First-principles data

Ba2ZnS3 in Pnma by hybrid DFT (HSE06) -> calculated band gap E_g 2.91 eV; vs expt.: band gap = 3.18 eV (powder, optical absorption spectrum)
Co5Al4Ge in P4/mmm by Meep, on r²SCAN -> contrast for dense lines and spaces on the mask 95.8 %, reticle-induced offset in best focus between two pitches 5.1 nm
MnUO4 in Imma by r²SCAN+U -> bulk modulus 93 GPa
Cu3MgV4O14 in P1 by Boltzmann equation in the hybrid HSE06 -> relative coherence contribution to the lattice thermal conductivity at 300 K (BTE, HSE06) 30.49 %, average frequency-normalised phonon broadening at 300 K at the HSE06 level 3.7 %